Benchmark for CuSe2O5 (C2/c)

Volume. Measurements give 13.97 Å³/atom (292 K, diffraction). Calculations give 13.54 Å³/atom with r2SCAN+rVV10, 14.25 Å³/atom with r2SCAN, 16.17 Å³/atom with PBE and 13.48 Å³/atom with r2SCAN+U+rVV10.